| compound | space group | system | measured | functional | remark | energy of formation [eV/atom] |
|---|---|---|---|---|---|---|
| cubic ZrO2 | Fm-3m | - | ZrO2 (phase not stated): formation enthalpy = -266 kcal/mol | rSCAN | doubtful: it includes the strain energy of another functional's geometry | -3.75 |
| Mn2Fe3Co3 | Pmm2 | - | - | DFT (PBE) | doubtful: it includes the strain energy of another functional's geometry | 0.08 |
| KNbO3 | Amm2 | started as Amm2 | formation enthalpy = -1336 kJ/mol (orthorhombic perovskite, powder, 298 K, oxide melt solution calorimetry with thermochemical cycle) | DFT (PBE) | - | -2.56 |
| Mg2CrMoO8 | I-4m2 | - | - | DFT (PBE) | doubtful | -2.18 |
| TiIrO3 | R3c | - | - | DFT-LDA | - | -2.02 |
| Si3ZrO8 | Cmmm | - | - | PW91 | doubtful: it includes the strain energy of another functional's geometry | -2.17 |
| AuScO2 | R-3m | - | - | PW91 | - | -2.36 |
| GaAlNSb | R3m | - | - | PBE+D4 | - | -0.13 |